Calculated properties

According to DFT-PBE, NiAl₂ (space group No. 11) has an average volume per atom of 13.7 Å3/atom.
At the DFT (LDA) level, PbSn₃O₄ (space group No. 8) (at 0.5 GPa) shows an average volume per atom of 16.8 Å3/atom.
According to SevenNet-0 (machine-learned potential), ordered CuCl₀.₇₅Br₀.₂₅ (space group No. 123) has an average volume per atom of 17.1 Å3/atom.
According to DFT-PBE, body-centered cubic molybdenum has an average volume per atom of 15.8 Å3/atom. As measured, Mo (Im-3m) has a volume of 15.59 Å³/atom (diffraction).
At the MACE-MPA-0 (machine-learned potential) level, HfZrTi₂O₈ (space group No. 6) shows an average volume per atom of 19.4 Å3/atom.
According to MACE-MPA-0 (machine-learned potential), Co2NiSi6 (space group P-3m1) (-2.4% uniaxial strain along [0001]) has an average volume per atom of 12.9 Å3/atom.
At the MACE-MPA-0+D3(BJ) (machine-learned potential) level, Ba₂GdSbO₆ double perovskite shows an average volume per atom of 15.4 Å3/atom.
At the MACE-MPA-0 (machine-learned potential) level, indium bismuthide (space group No. 194) (remark: doubtful: it relaxed to a cell whose proportions differ from the given one's by over 8%) shows an average volume per atom of 31.8 Å3/atom. Measurements on InBi (P4/nmm) find a volume of 29.88 Å³/atom (diffraction).
According to DFT-PBEsol, magnesium metasilicate (space group No. 12) (+3% biaxial strain in the (001) plane) has an average volume per atom of 10.5 Å3/atom. Measurements on unstrained MgSiO3 (Pbca) find a volume of 10.42 Å³/atom (diffraction).
According to DFT (LDA), ZrSnSe₄ (space group No. 164) has an average volume per atom of 24.3 Å3/atom.
At the DFT-PBEsol level, La₃TiAl₂O₉ (space group No. 65) shows an average volume per atom of 11.2 Å3/atom.
At the DFT-PBEsol level, indium monosulfide (space group No. 140) shows an average volume per atom of 24.2 Å3/atom. Experimentally, InS (Pnnm) has a volume of 23.29 Å³/atom (diffraction).